TiTa3 (space group P4/mmm) / WC / volume 17 Å³/atom
rhombohedral CuLaO3, biaxial ε∥ = -1.5%, (10-10) plane / DFT-r2SCAN / volume 11 Å³/atom; vs experiment: unstrained CuLaO3 (R-3c): volume 11.54 Å³/atom (diffraction)